DFT results

When Se5SnSr2 (space group P21212, #18) is calculated with DFT-r2SCAN, the energy of formation is -1.37 eV/atom. When H3PO4 (phosphoric acid) (space group P21/c, #14) is calculated with rVV10, the energy of formation is -1.55 eV/atom. Measurements on it find a formation enthalpy of -1279 kJ/mol, or -1.657 eV/atom (298.15 K). We ran DFT-PBEsol on NaCl-type strontium telluride and found that its energy of formation is -1.74 eV/atom. When Ba3Se7Th (space group Imm2, #44) is calculated with vdW-DF3-opt2, the energy of formation is -1.69 eV/atom. When monoclinic nickel diphosphide is calculated with PBE+D3 (remark: D3 may have made this false), the energy of formation is -0.44 eV/atom. Measurements on NiP2 (C2/c) find a formation enthalpy of -30.9 kcal/mol (298 K). We ran HSE06+D3 on Zn2GeO4 (zinc germanate) (space group R-3, #148) and found that its energy of formation is -1.66 eV/atom. When ilmenite (iron(II) titanate) is calculated with B3LYP, the energy of formation is -2.68 eV/atom. In experiments on it, the formation enthalpy is -295.55 kcal/mol (298 K). When Ba3Cs2O14P4 (space group P212121, #19) is calculated with DFT (LDA), the energy of formation is -2.94 eV/atom. When MoI2 (molybdenum diiodide) (space group Cmce, #64) is calculated with r2SCAN-L, the energy of formation is -0.45 eV/atom. In experiments on it, the formation enthalpy is -105 kJ/mol. We ran DFT-r2SCAN on D0a NbNi3 and found that its energy of formation is -0.28 eV/atom. Experiment gives it a formation enthalpy of -130 kJ/mol, or -0.33 eV per atom (give or take 0.049, by calorimetry). We ran BLYP on O6RbTe2Y (space group Pnma, #62) and found that its energy of formation is -1.93 eV/atom. We ran vdW-DF2 on C15 LaRh2 (space group Fd-3m, #227) and found that its energy of formation is -0.76 eV/atom. When AuCu3-type In3Yb is calculated with DFT-HSE06, the energy of formation is -0.37 eV/atom. When double perovskite AgBr6Cs2Tl is calculated with r2SCAN-L, the energy of formation is -1.17 eV/atom. We ran r2SCAN-L on Hg3S4Tl2 (space group C2/c, #15) and found that its energy of formation is -0.30 eV/atom. We ran r2SCAN+D4 on scheelite YLF and found that its energy of formation is -4.08 eV/atom. We ran rVV10 on Tl3VS4 (thallium vanadium sulfide) (space group I-43m, #217) and found that its energy of formation is -0.67 eV/atom. When marokite (CaMn2O4) is calculated with revTPSS, the energy of formation is -2.17 eV/atom. We ran vdW-DF3-opt2 on ThCr2Si2-type As2BaPd2 (space group I4/mmm, #139) and found that its energy of formation is -0.78 eV/atom. We ran rVV10 on CoSc2 (space group I4/mcm, #140) and found that its energy of formation is -0.27 eV/atom. Measurements on CoSc2 (I4/mcm) find a formation enthalpy of -80.2 kJ/mol (give or take 0.02, by direct synthesis calorimetry). We ran r2SCAN+D4 on Tl3PS4 (thallium tetrathiophosphate) (space group Pnma, #62) and found that its energy of formation is -0.54 eV/atom. We ran HSE06+D3 on monoclinic cupric oxide and found that its energy of formation is -0.65 eV/atom. Experiment gives it a formation enthalpy of -157.3 kJ/mol (monoclinic). When NaP2S6Sm (space group P21/c, #14) is calculated with MS2, the energy of formation is -1.02 eV/atom. When rock-salt RbH (space group Fm-3m) is calculated with DFT-HSE06, the energy of formation is -0.18 eV/atom. In the lab, RbH (Fm-3m) shows a formation enthalpy of -50 kJ/mol (298 K).